{"compound": "Na12Nb4O17(0 1 0)", "space_group": "Cm", "method": "r2SCAN", "surface energy [J/m²]": 0.9}
{"compound": "Ag3F2", "space_group": "Im-3m", "method": "r2SCAN+rVV10", "volume [Å³ per atom]": 16}
{"compound": "Sr21B6N20", "space_group": "P1", "method": "r2SCAN", "shear modulus [GPa]": 18, "Young's modulus [GPa]": 49}
{"compound": "GaTi2GeC", "space_group": "P2_1/m", "method": "r2SCAN", "bulk modulus [GPa]": 135}
{"compound": "CuRhBa", "space_group": "Imma", "method": "r2SCAN+rVV10", "density [g/cm³]": 8.68, "energy above competing phases [meV/atom]": 4, "cohesive energy [eV/atom]": 4.19, "states at Fermi level [per eV per atom]": 0.32}
{"compound": "BaCd2O3", "space_group": "Immm", "system": "(001) surface", "method": "r2SCAN", "surface energy [J/m²]": 0.8}
{"compound": "SnCdLi2Se4", "space_group": "I-42m", "method": "HSE06", "computed least direct gap [eV]": 2.21, "computed band gap with spin-orbit coupling [eV]": 2.07, "experiment": "SnCdLi2Se4 (Pna21): band gap = 2.2 eV (powder, diffuse reflectance)"}
{"compound": "AlSc2N", "space_group": "P6_3/mmc", "method": "r2SCAN", "formation energy [eV per atom]": -1.2}
{"compound": "AlGaCuRbS4", "space_group": "C2/c", "system": "P_S center", "method": "r2SCAN", "room-temperature width of the acceptor's emission band [eV]": 0.31}
{"compound": "calcite-type indium orthoborate", "method": "HSE06", "computed least direct gap [eV]": 5.21, "density [g/cm³]": 5.50, "energy above competing phases [meV/atom]": -81}
{"compound": "RuGe", "space_group": "Pm-3m", "method": "r2SCAN", "density [g/cm³]": 10.58, "energy above competing phases [meV/atom]": 57, "cohesive energy [eV/atom]": 5.30, "states at Fermi level [per eV per atom]": 0.18}
{"compound": "V2AlYbO8(1 1 2)", "space_group": "C2/m", "method": "r2SCAN", "surface energy [J/m²]": 0.7}